Bulk modulus, by material and method

Cr2GaC MAX phase (P63/mmc)
- calculated, LDA: 217 GPa
- calculated, HSE06: 226.7 GPa
- calculated, r²SCAN: 204.8 GPa
- calculated, SevenNet-0 (machine-learned potential): 144.8 GPa
- calculated, PBEsol: 191 GPa
- measured: 188 GPa (powder, synchrotron XRD in a diamond anvil cell to 50 GPa)

Li15Si4 (I-43d)
- calculated, r²SCAN: 30.3 GPa
- measured: 28.4 GPa (powder, 295 K, synchrotron XRD in a diamond anvil cell)

GdB6 (Pm-3m)
- calculated, PBE: 169 GPa
- calculated, LDA: 183 GPa
- calculated, PBE0: 183 GPa
- calculated, BEEF-vdW: 168 GPa
- calculated, PBEsol: 174 GPa
- measured: 190 GPa (single crystal, 298 K, X-ray compression)

Cs2CuCl4 (Pnma)
- calculated, LDA: 19.4 GPa
- calculated, r²SCAN: 13.8 GPa
- calculated, r2SCAN+rVV10, Reuss's bound at 300 K: 13.5 GPa
- calculated, PBE+D3: 13.4 GPa
- calculated, optB86b-vdW: 15.5 GPa
- measured: 15 GPa